MACE-MPA-0 (machine-learned potential) run on LaBaO (space group P4/nmm, No. 129) finished: volume = 38.0 Å³/atom
LDA run on CaPb2Se3 (space group I4/mmm) finished: volume = 27.1 Å³/atom
PET-OMat-S (machine-learned potential) run on TaAg2LiSe4 (space group P-42m, No. 111) finished: volume = 30.8 Å³/atom
TPSS run on infinite-layer FeCaO2 (space group P4/mmm, No. 123) finished: volume = 11.7 Å³/atom; vs lab value: volume = 12.69 Å³/atom (diffraction)